compound & symmetry & case & functional & remark & calculated band gap [eV] & measured \\
\hline
monoclinic HfSnP2Cl2 & #6 & on the lattice of HfSnP2Br2 & PBEsol & - & 0.00 & - \\
trigonal ordered Mg0.5Cd0.5Se & #156 & on the lattice of MgCdS2 & PBEsol & - & 1.87 & - \\
orthorhombic germanium(II) fluoride & #19 & -0.5% biaxial strain in the (100) plane & GLLB-SC & - & 6.35 & - \\
AlBN2 & P3m1 & -1% biaxial strain in the (0001) plane & GW (G0W0 from PBE) & - & 5.20 & - \\
monoclinic Hg-Al compound Hg5Al3 & #5 & - & r2SCAN & - & 0.00 & - \\
trigonal lanthanum lutetium oxide & #156 & +1.5% uniaxial strain along [11-20] & rSCAN & - & 4.54 & LaLuO3 (Pnma): optical gap = 5.6 eV (at an unstated temperature, on a single crystal) \\
PdCl2 & P42/mnm & - & PBE & - & 0.00 & - \\
orthorhombic Nb-Rh-Ga compound Nb2RhGa & #47 & - & LDA & - & 0.00 & - \\
hexagonal titanium niobium aluminum carbide TiNbAlC & #187 & -0.5% biaxial strain in the (0001) plane & PW91 & - & 0.00 & - \\
tetragonal cesium lead tin iodide Cs2PbSnI6 & #123 & - & HSE06@PBE & - & 1.33 & CsPb0.5Sn0.5I3 (alloy, Pnma): band gap = 1.34 eV (film, optical absorption) \\
tetragonal Ni-Cu-Al compound NiCuAl2 & #99 & on the lattice of PtCuAl2 & LDA & - & 0.00 & - \\
berlinite AlPO4 & P3121 & - & PBE+D3(BJ) & - & 5.65 & AlPO4 (phase not stated): optical gap = 8.1 eV \\
MgZnGaAl3O8 & R3m & +0.8% biaxial strain in the (0001) plane & PBEsol & - & 3.81 & - \\
rhombohedral HfSi3O8 & #160 & - & HSE06@PBE & - & 6.11 & - \\
hexagonal hafnium orthosilicate & #186 & - & PBEsol & - & 4.90 & HfSiO4 (amorphous): band gap = 6.0 eV \\
cubic Ni-Cu compound NiCu2 & #225 & - & vdW-DF-C09 & - & 0.00 & - \\
SnGeSi6 & P-42m & at 2 GPa & PBE0@PBE & - & 1.21 & - \\
CuPt-ordered In0.5Al0.5P & #160 & +2.25% uniaxial strain along [11-20] & HSE06@PBE & - & 1.97 & In0.5Al0.5P (alloy, F-43m): smallest direct gap = 2.69 eV (film, 5 K) \\
trigonal magnesium germanium nitride & #156 & +6.75% shear strain between [1-100] and [0001] & GW (G0W0 from PBE) & - & 1.22 & MgGeN2 (Pna21): band gap = 4.28 eV (film, optical transmittance) \\
hexagonal tripotassium antimonide & - & at 3 GPa & vdW-DF-cx & - & 0.73 & K3Sb (α, P63/mmc) at ambient pressure: band gap = 1.1 eV \\
In2Ga3As5 & R3m & on the lattice of In2Ga3P5 & r2SCAN0 & - & 2.08 & Ga0.6In0.4As (alloy, F-43m): band gap = 0.9 eV (polycrystal, direct, n-type, extrapolated to 0 K, optical absorption) \\
orthorhombic molybdenum rhenium sulfide Mo3ReS8 & #44 & - & rev-vdW-DF2 & - & 0.00 & - \\
monoclinic CaScBiTe2Se2 & #10 & on the lattice of CaYScTe2Se2 & HSE06 & - & 1.21 & - \\
rhombohedral La2NP & #166 & +1% biaxial strain in the (0001) plane & r2SCAN & doubtful: so small a gap may close between the k-points & 0.08 & - \\